Calculated properties

| Formula | Symmetry | Case | Theory | Result | experiment |
|---|---|---|---|---|---|
| Al3AsPSb | P3m1 | - | DFT (PBEsol) | E_form -0.3 eV per atom | - |
| h-BN | P63/mmc | -2% biaxial strain in the (0001) plane | GFN1-xTB (tight binding) | me* 0.70 m₀ | - |
| C2TaTi | R-3m | uniaxial [0001] strain of +1% | DFT (PBEsol) | mean lateral strain ε_lat -0.229 % | - |
| CaCu2ZrS4 | Pc | +3.6% biaxial strain in the (100) plane | HSE06 hybrid DFT | calculated Eg 1.5 eV | - |
| wurtzite indium(III) phosphide | - | - | DFT-LDA | ΘD (elastic) 298.1 K | InP (F-43m): Debye temperature = 321 K |
| copper monoselenide (CuSe) | P4_2/mmc | - | PBEsol+D3 | E_form 0.0 eV per atom | CuSe (P63/mmc): formation enthalpy = -39.6 kJ/mol (at 298 K, by calorimetry) |
| Mo2Se3Te5W2 | Pm | +0.75% (001) biaxial strain | r²SCAN+D3(BJ) | near-Fermi-level density of states (DOS, window half-width ≈ 0.4 eV) 0.256 states/eV per atom; E(ε) − E(0) 1.533 meV/atom; mean in-plane stress (negative in compression) 1.360 GPa | - |
| La3O6Ti | P3m1 | - | DFT (PBE) | E_form -3.1 eV per atom | - |